Calculated properties

| Compound | Symmetry | System | Theory | Remark | Result | observed |
|---|---|---|---|---|---|---|
| rhombohedral K2Na2Ta3WO12 | R3m, no. 160 | - | r2SCAN meta-GGA | - | α²F-weighted log-average phonon energy from r2SCAN 29.0 meV; λep⟨(ħω)²⟩ with the r²SCAN functional 515 meV² | - |
| CaGeO3 perovskite | Pnma, no. 62 | carriers: electrons | a model fitted to full electron-phonon transport (PBEsol, on bands fitted to HSE06's) | - | peak directionally averaged thermoelectric power factor for electrons, predicted by a model fit to full matrix elements 4.4 μW/(cm K²) | - |
| tetragonal GeVO4 | I4_1md, no. 109 | - | r2SCAN+U | - | net magnetic moment μ 0.0 μB/atom | - |
| orthorhombic MgAl2Te4 | Pmm2, no. 25 | (001) surface | r2SCAN+rVV10 | - | specific surface energy 0.4 J/m2 | - |
| cubic PtHgSb | F-43m, no. 216 | - | r2SCAN+rVV10 | - | bulk modulus K 114 GPa | - |
| orthorhombic Cs4In2BiSb3 | Cmcm, no. 63 | temperature: 300 | r2SCAN+rVV10 | - | c-axis κ_lat at 300 K from first-principles Boltzmann transport (r²SCAN) 0.27 W m⁻¹ K⁻¹ | - |
| tetragonal Sr10Au5Bi2Sb3 | I4/mmm, no. 139 | - | r2SCAN+rVV10 | - | net magnetic moment μ 0.0 μB/atom | - |
| monoclinic GeN2S2O8F6 | P2_1/c, no. 14 | - | HSE06 hybrid DFT | - | calculated energy band gap 3.8 eV | - |
| tetragonal Ca5Fe2N4 | P4/ncc, no. 130 | (001) surface | r2SCAN meta-GGA | - | IP 2.0 eV | - |
| rhombohedral ordered ZnGa0.5Al0.5 | R-3m, no. 166 | - | r2SCAN+rVV10 | - | calculated energy band gap 0.0 eV | - |
| marcasite FeS2 | Pnnm | temperature: 600, bands: hse06, doping: 21 | Boltzmann transport with scattering in proportion to the density of states (r2SCAN's bands fitted to HSE06's, with spin-orbit coupling) | - | n-type Seebeck coefficient S (n = 10²¹ cm⁻³, T = 600 K, τ⁻¹ ∝ DOS) -48 μV/K; Seebeck coefficient at 600 K and a hole concentration of 10²¹ cm⁻³ with a scattering rate proportional to the density of states 11 μV/K | - |
| HgAl2SiSb4 | I-4 | wavelength: 940, thickness: 600, diameter: 5, bias: 1.2, gap: HSE06, bands: hse06 | a photodiode's simulation (drift-diffusion, with HSE06's gap and carriers and r2SCAN's spectrum) | - | photodetector bandwidth 56.77 GHz; quantum efficiency at a wavelength of 940 nm 96 %; bandwidth-efficiency product (BEP) 54.65 GHz; J_sat 15842.2 A/cm² | - |
| orthorhombic Zn3Ru8Te19 | Cmc2_1, no. 36 | - | r2SCAN+rVV10 | - | heat of formation -0.4 eV per atom | - |
| orthorhombic CaCu2O3 | Cmmm, no. 65 | - | r2SCAN+U | - | density 5.01 g/cm3 | - |
| rhombohedral OsTc7N4 | R3m, no. 160 | - | r2SCAN meta-GGA | - | inverse absorption coefficient α⁻¹ at 30.4 nm from time-dependent density functional theory 21.6 nm; inverse absorption coefficient α⁻¹ at 58.4 nm from time-dependent density functional theory 4.2 nm; TDDFT reflectance at 30.4 nm 0.43 %; TDDFT reflectance at 58.4 nm 32.1 % | - |
| rhombohedral TlNdTe2 | R-3m, no. 166 | temperature: 300 | Boltzmann equation in PET-OMat, on a structure that the potential relaxed and DFT didn't | - | isotropic average of the lattice thermal conductivity κl at 300 K from MLP-based BTE calculations 0.70 W m⁻¹ K⁻¹; κL along the highest-κL direction (BTE, MLIP, 300 K) 0.75 W m⁻¹ K⁻¹; smallest principal value of the MLIP-based BTE lattice thermal conductivity tensor at 300 K 0.60 W m⁻¹ K⁻¹; κph anisotropy ratio (max/min, 300 K, MLFF + BTE) 1.25; average lattice thermal conductivity without isotope scattering at 300 K from the Boltzmann transport equation with a machine-learned interatomic potential 0.70 W m⁻¹ K⁻¹; avg. phonon linewidth/frequency (300 K, BTE, ML potential) 5.20 % | - |
| rhombohedral ordered K2SnSbBr0.5Cl0.5 | R3m, no. 160 | - | HSE06+D3 | - | net magnetic moment μ 0.0 μB/atom | - |
| HfZr2O | Pnna | - | r2SCAN meta-GGA | - | heat of formation -1.5 eV per atom | - |
| rhombohedral LiMgBr3 | R-3, no. 148 | - | r2SCAN+rVV10 | - | heat of formation -1.7 eV per atom | - |
| Tl2Ga4Te9 | P4/m | (110) surface | r2SCAN meta-GGA | - | IP 4.9 eV | - |
| CoCr(BO3)2 | P2/c | (11-2) surface | r2SCAN+U | - | IP 7.0 eV | - |
| Mg2Ti3C2O3 | R-3m | - | r2SCAN meta-GGA | - | G-modulus 140 GPa; Young's modulus 342 GPa | - |
| Cs5RbIn2Bi2As2 | C2 | - | r2SCAN+rVV10 | - | average volume per atom 43 A^3/atom | - |
| tetragonal CaLaAg2O4 | P4/mmm, no. 123 | (102) surface | DFT (PBEsol) | perhaps lowered by a distortion | specific surface energy 0.4 J/m2 | - |
| C49 ZrSi2 | - | - | r2SCAN meta-GGA | - | average volume per atom 17 A^3/atom | volume 16.79 Å³/atom (diffraction) |
| orthorhombic NbSi | Cmcm, no. 63 | - | r2SCAN meta-GGA | - | average volume per atom 15 A^3/atom | - |
| Nb3CN | Fddd | - | Meep, on r2SCAN | - | extinction ratio of the wire grid at 193 nm 24.6 dB; wire-grid transmittance T at λ = 193 nm 29 % | - |
| hexagonal Re4Co3Ru | P-6m2, no. 187 | - | r2SCAN, with independent particles | - | film extinction coefficient at 248 nm 3.55; film n at 248 nm 1.64 | - |
| monoclinic Hg2WO4 | Pc, no. 7 | (11-1) surface | r2SCAN meta-GGA | may be polar | specific surface energy 0.5 J/m2 | - |
| TlInS2 | R-3m | - | HSE06 hybrid DFT | - | calculated direct band gap 1.87 eV | TlInS2 (monoclinic layered, C2/c): smallest direct gap 2.28 eV (300 K, optical measurements) |
| cubic Cu4Si | P2_13, no. 198 | - | r2SCAN meta-GGA | - | net magnetic moment μ 0.0 μB/atom | - |
| Cu3SiTe3 | P-31m | - | r2SCAN meta-GGA | - | heat of formation 0.0 eV per atom | - |